{"compound": "wurtzite SiGe", "space_group": "P63mc", "method": "r2SCAN", "lowest optical phonon at the zone centre (negative if imaginary) [cm⁻¹]": 78.53}
{"compound": "CaCdZnO3", "space_group": "P3m1", "method": "PBEsol", "formation energy [eV/atom]": -1.7}
{"compound": "cubic BTO", "system": "-1.2% (111) biaxial strain", "method": "PBE+U", "volume [Å³/atom]": 13, "observed": "unstrained BaTiO3 (Pm-3m): volume = 12.87 Å³/atom (diffraction)"}
{"compound": "MoCrBi4", "space_group": "C2", "system": "uniaxial strain ε = +2% along [001]", "method": "PBEsol", "theoretical band gap [eV]": 0.0}
{"compound": "Ba3Ru2O7", "space_group": "I4/mmm", "method": "MACE-MPA-0 (machine-learned potential)", "lowest optical phonon at the zone centre (negative if imaginary) [cm⁻¹]": 69.39}
{"compound": "ZrNi3", "space_group": "Pm-3m", "method": "PBEsol", "remark": "without LO-TO splitting", "highest zone-center phonon frequency [cm-1]": 251}
{"compound": "ScGe2SbSe5", "space_group": "P3m1", "method": "LDA", "mean electron effective mass [m_e]": 0.60}
{"compound": "Hf2TiS3Se3", "space_group": "Cm", "system": "+1.5% equibiaxial strain in (001), other strain components zero", "method": "rev-vdW-DF2", "theoretical band gap [eV]": 0.2}